We ran QSGW on Zn3P2S8 in P-4n2 (on the r2SCAN structure) and found that its computed min. direct gap is 4.70 eV. Measurements on Zn3P2S8 (P-4n2) find a band gap of 3.12 eV (optical).